Calculated properties

1. wurtz-stannite AgCd2GaSe4: GW (G₀W₀@r2SCAN) calculated minimum direct band gap 1.67 eV, quasiparticle weight at the valence band maximum 0.76, quasiparticle residue at the bottom of the conduction band 0.80, calculated band-gap energy (incl. SOC) 1.61 eV, calculated lowest direct bandgap including spin-orbit interaction 1.61 eV; vs measured: band gap = 1.7 eV (293 K, optical absorption edge)